DFT results

PET-OMat-S (machine-learned potential) gives the (001) surface of LaCoGe2 in Cmcm (12.6 Å film) a surface energy of 1.04 J m⁻². DFT (PBEsol) gives Au₃Zn in R-3m a c33 of 227.8 GPa, a c44 of 28.02 GPa and an isotropic Poisson ratio (VRH) of 0.427. evGW@r2SCAN predicts that BaLa₂O₄ in Fd-3m has a theoretical maximum gap around the Fermi energy of 5.228 eV and a theoretical E_gap (HOMO-LUMO) of 5.228 eV. HSE12s predicts that Ta incorporated on the Ca sublattice (16-fold site) in Ca₃Pt₂Ga₉ in C2/m (1-in-6 replacement) has a density of states within about 0.4 eV of the Fermi energy of 0.248 states/eV per atom. GW (G0W0@r2SCAN) gives S substituting for Se (next to 1 Cd, 2 Hg and 1 Zn) in Cd2HgZn3Se6 in Cm (1 in 18) a theoretical maximum gap around the Fermi energy of 1.337 eV and a theoretical E_gap (HOMO-LUMO) of 1.337 eV. r2SCAN meta-GGA gives N substituting for O in Cs3TeO3F3 in R3 (1 in 9) (remark: doubtful) a theoretical maximum gap around the Fermi energy of 2.118 eV. DFT (PBEsol) predicts that Pd incorporated on the Al sublattice in D03 Cu₃Al (25% Pd doping) has a density of states within about 0.4 eV of the Fermi energy of 0.313 states/eV per atom. DFT-LDA predicts that ordered ScSe₀.₅S₀.₅ in P6₃/mmc has a density of states within about 0.4 eV of the Fermi energy of 0.405 states/eV per atom. MS0 predicts that La₃LuNi₄Sn₂ in Amm2 has a density of states within about 0.4 eV of the Fermi energy of 0.669 states/eV per atom. HISS predicts that Pd₅AuAs in P4/mmm has a density of states within about 0.4 eV of the Fermi energy of 0.320 states/eV per atom. rMS-RPBEl predicts that Zr₄S₃OH₄Br₄ in R3m has a direction-averaged hole mass mh (harmonic mean) of 1.218 m₀. PET-MAD-S 1.6 (machine-learned potential) predicts that Ag₃BiTe₄(010) surface in Pmn2₁ (thickness t = 15.5 Å) has a surface energy of 0.18 J m⁻². In the lab, Ti (P63/mmc) shows a work function of 4.3 eV (approximate value). r2SCAN meta-GGA predicts that titanium(10-11) surface in P6/mmm (thickness t = 6.8 Å) has a vacuum work function of 4.05 eV. r2SCAN meta-GGA gives Ni₅Au in Cmmm a theoretical bandgap of 0.00 eV. PET-MAD-S 1.6 (machine-learned potential) gives RaAgPoF in P4/nmm a volume per atom of 28.6 Å³ per atom. Measurements on In0.5Al0.5N (alloy, wurtzite, P63mc) find an optical gap of 2.56 eV (film, sputtered on sapphire, degenerate n-type 10^20-10^21 cm-3, Burstein-Moss shifted). TASK gives ordered In₀.₅Al₀.₅N in Pna2₁ a theoretical lowest direct bandgap of 2.724 eV. HISS predicts that LaAgZn₂(110) surface in Fm-3m (thickness t = 12.1 Å) has a vacuum work function of 3.18 eV. DFT (PBEsol) predicts that a neutral Cs vacancy (16-fold site) in CsIn3 in F222 (24-atom cell) has a density of states within about 0.4 eV of the Fermi energy of 0.255 states/eV per atom. TM predicts that the (100) surface of HfSbTe in Immm (3.8 Å film) has an ionisation energy of 4.41 eV. In the lab, In5P2As3 (alloy, F-43m) shows a band gap of 0.79 eV (film, 77 K, photoluminescence). HSE06 hybrid DFT gives Sn substituting for As (site 2 of 2) in In5P2As3 in F222 (1 in 9) a theoretical maximum gap around the Fermi energy of 0.305 eV and a theoretical E_gap (HOMO-LUMO) of 0.000 eV. DFT (PBEsol) predicts that SrMg₅SeS₅ in P1 has a volume per atom of 19.4 Å³ per atom. MS-PBEl predicts that the (010) surface of RuCoCu2Al5 in Imm2 (12.3 Å film) (remark: doubtful: it includes the strain energy of another functional's geometry) has a surface energy of 1.28 J m⁻². DFT (PBEsol) gives AgBGeO₄ in I-4 an incompressibility of 124 GPa. HSE06 hybrid DFT gives W₄AlSe₈(001) surface in F-43m (thickness t = 5.1 Å) a vacuum work function of 4.48 eV. PET-OMat-S+D3(BJ) (machine-learned potential) gives neutral Mg on the Zn site (next to 1 Se and 3 Te) in MgZn₃SeTe₃ in Cm (relative to the pure elements, supercell of 32 atoms) a formation energy of -0.87 eV. DFT-LDA gives the (001) surface of TlAt in Fm-3m (10.5 Å film) a theoretical lowest direct bandgap of 1.895 eV. OFR2 predicts that LaPtPdIn in R3m has a density of states within about 0.2 eV of the Fermi energy of 0.523 states/eV per atom and an avg. Fermi velocity vF of 5.628 10⁵ m/s. r2SCAN meta-GGA gives Zr₂IrPtSi₂ in Pmn2₁ a volume per atom of 16.2 Å³ per atom. r2SCAN meta-GGA gives K₄ThO₄ in C2/m a formation enthalpy of -2.24 eV atom⁻¹. optB88-vdW gives Pt incorporated on the Ca sublattice in triclinic CaGe₂O₅ (1-in-4 replacement) (remark: doubtful: it includes the strain energy of another functional's geometry) a substitution energy E_sub of 8.67 eV. DFT (PBEsol) predicts that CuInSbS₄ in Imma has a volume per atom of 20.8 Å³ per atom. r2SCAN meta-GGA predicts that Nb substituting for Ta in TaVPd6 in P4/mmm (1 in 4) (remark: doubtful: the average over energy may be far from the value at the Fermi level itself, and can even change the other way) has a spin polarization ratio near the Fermi energy of 65.06 %.